Computed values

With HSE06, we obtain for ordered Cd0.8Zn0.2S [I-4, no. 82] a theoretical band gap of 2.32 eV.
With r²SCAN, we obtain for Ga2Mg3Ba [C2/m, no. 12] a net magnetic moment of 0.00 μB/atom.
Calculations on Sn4AuRb3 [Pmmn, no. 59] with r²SCAN yield a shear modulus of 8 GPa and a Young's modulus of 21 GPa.
With r²SCAN, we obtain for Sr3CuZn3 [C2/m] a density of 4.52 g/cm³, an energy above competing phases of 22 meV/atom, a cohesive energy of 2.12 eV/atom and a states at Fermi level of 0.70 per eV per atom.
Calculations on the (101) surface of tau-MnAl [P4/mmm] with the study of adsorption in BEEF-vdW (on RPBE's structures) yield a spread of the adsorption energy of COOH over BEEF-vdW's ensemble of 0.22 eV, a spread of the adsorption energy of COOH less that of HCOO over BEEF-vdW's ensemble of 0.23 eV and a spread of the adsorption energy of HCOO over BEEF-vdW's ensemble of 0.32 eV.
With r²SCAN, we obtain for TiAsTe [Immm] a volume of 20.3 Å³/atom. Measurements on it find a volume of 20.00 Å³/atom (153 K, diffraction).
Calculations on Pb3Sc5 [P63/mcm, no. 193] (no spin) with r²SCAN yield a density of 7.24 g/cm³, a cohesive energy of 4.17 eV/atom and a states at Fermi level of 0.629 per eV per atom.
Calculations on Ga2AuCuO4 [P-6m2, no. 187] with r²SCAN yield a bulk modulus of 177 GPa.
With r²SCAN, we obtain for interstitial He in La2Ir2Si [C2/c] a binding energy of one added He atom of -1.46 eV, a volume that one added He atom takes up of 6.4 Å³ and a change of the cell's net moment with one He atom added of 0.00 μB.
Calculations on interstitial Fe in InAlN2 [Pmc21] with the study of a defect (r2SCAN, against HSE06's band edges) yield a defect's formation energy in mid-gap, under the growth that favours it of 3.10 eV and an interstitial's formation energy in mid-gap, from its element of 3.00 eV.
With r²SCAN, we obtain for RuCuBe2 [P4/mmm] a net magnetic moment of 0.00 μB/atom.
With r²SCAN, we obtain for GaLaSr2O5 [Pna21, no. 33] a theoretical band gap of 4.43 eV.
Calculations on LaPdGa [Pnma] with r²SCAN yield a formation energy of -0.89 eV/atom.
Calculations on zincblende Ge0.5Si0.5 with r²SCAN yield a density of 3.92 g/cm³, an energy above competing phases of 13 meV/atom and a cohesive energy of 4.26 eV/atom.
With r2SCAN+rVV10, we obtain for HfSe5 [Cmcm] a density of 6.10 g/cm³, an energy above competing phases of 28 meV/atom, a cohesive energy of 4.12 eV/atom and a states at Fermi level of 0.00 per eV per atom.
Calculations on Na3Ca2SbS6 [C2/m] with r²SCAN yield a formation energy of -1.43 eV/atom.
Calculations on the (01-11) face of Sn2AuNi [P-3m1, no. 164] (no spin) with r²SCAN yield a work function of 4.55 eV.
With r²SCAN, we obtain for Ba3Si6O12N2 [P-3] a depth of the self-trapped hole's level of 1.77 eV, a hole self-trapping energy of 0.71 eV and a depth of the level of a hole self-trapped on O of 0.00 eV.
With r²SCAN, we obtain for LiTmMo2O8 [P2/c] (no spin) a shear modulus of 32.7 GPa and a Young's modulus of 87.8 GPa.
With r2SCANh, we obtain for Ag7CuCd4Si4S16 [P1] (no spin) a volume of 21.8 Å³/atom.
Calculations on the (310) face of Zr8ZnN4 [I4/m, no. 87] with r²SCAN yield a surface energy of 1.75 J/m2.
With r²SCAN, we obtain for the (0001) face of Ni2CaGe [P63/mmc, no. 194] (no spin) a surface energy of 1.11 J/m2.
Calculations on W4Ta [I4/m, no. 87] with RPBE (remark: −1.35 eV on another face) yield an adsorption energy of OH by RPBE of -1.043 eV.
Calculations on the (110) face of B2 uranium antimonide with r²SCAN yield a work function of 3.93 eV.
With HSE06, we obtain for cotunnite HfO2 [Pnma] a theoretical least direct gap of 4.98 eV. When HfO2 (monoclinic, P21/c) is measured, the smallest direct gap is 5.61 eV (powder, 300 K, diffuse reflectance).
With r²SCAN, we obtain for Os7Co [P-6m2, no. 187] a net magnetic moment of 0.00 μB/atom.
With the study of a defect (r2SCAN, against HSE06's band edges), we obtain for a manganese atom occupying a silicon lattice site in 2H-silicon carbide a defect's formation energy in mid-gap, under the growth that favours it of 2.44 eV.
Calculations on WNb2Ba4O12 [R-3m, no. 166] with HSE06 with spin-orbit coupling where it matters, at 300 K yield a density-of-states mass of the electrons in HSE06 of 1.46 mₑ.
Calculations on ScPt8 [I4/mmm] with PBEsol yield a density of 19.49 g/cm³, an energy above competing phases of -12 meV/atom and a states at Fermi level of 1.00 per eV per atom.
Calculations on AlGa2InO6 [C2/c, no. 15] with r²SCAN yield a net magnetic moment of 0.00 μB/atom.
With HSE06, we obtain for GdNa3I3Cl3 [R3, no. 146] a theoretical band gap of 4.17 eV.
With r²SCAN, we obtain for the neutral aluminum vacancy in AlHf4C3 [P63/mmc, no. 194] a change of the net moment by a vacancy of 0.00 μB.